ordered PbS0.25Te0.75 (C2/m, #12), -0.75% uniaxial strain along [010] | DFT (LDA) | computed band gap 0.55 eV
RaSr2Se3 (P-3m1, #164) | DFT-PBEsol | elastic Debye temperature 223.3 K
Cs2PdF6 (P-3m1, #164), at 5 GPa | DFT-PBEsol | volume 15.9 Å³ per atom [observed: Cs2PdF6 (Fm-3m) at ambient pressure: volume = 20.25 Å³/atom (diffraction)]
Ti3NbPd2 (P4/mmm, #123) | PET-OMat-S (machine-learned potential) | bulk modulus 144 GPa
Hg7Cu (Fmmm) | WC (remark: doubtful: it relaxed to a cell whose proportions differ from the given one's by over 8%) | volume 19.8 Å³ per atom
ordered MgSb0.5As1.5 (C2, #5) | optB86b-vdW | hole mass (harmonic mean over directions) 0.324 m_e | energy of mixing from MgAs2 and MgSb2 in the I4122 structure 2.736 meV/atom
Zr6PdIn (Pm-3) | r2SCAN+SOC | computed band gap 0.00 eV
PbTiO3 (P2_1/m, #11) | DFT-PBEsol | shear modulus (Hill average) 32.42 GPa | Young's modulus (Hill average) 79.61 GPa | Poisson's ratio (Hill average) 0.228 | longitudinal speed of sound in a polycrystal 3.723 km/s | transverse speed of sound in a polycrystal 2.211 km/s [observed: PbTiO3 (P4mm): Young's modulus = 81 GPa (298 K); PbTiO3 (tetragonal perovskite, P4mm): Poisson's ratio = 0.2]
ordered Ga0.5Al0.5N (R-3m, #166) | MACE-MPA-0 (machine-learned potential) | volume 9.0 Å³ per atom
ordered Cs0.5Na0.5H (R3m, #160) | DFT-HSE06 | mean electron effective mass 0.42 electron masses
VIr3 (Pm-3m), at 9 GPa | rVV10 (remark: without LO-TO splitting) | highest zone-center phonon frequency 187 cm⁻¹
BaNiIn (P-6m2, #187) | DFT-r2SCAN | resistivity times mean free path, ρλ (in the basal plane) 14.77 10⁻¹⁶ Ω m² | resistivity times mean free path, ρλ (along c) 20.27 10⁻¹⁶ Ω m²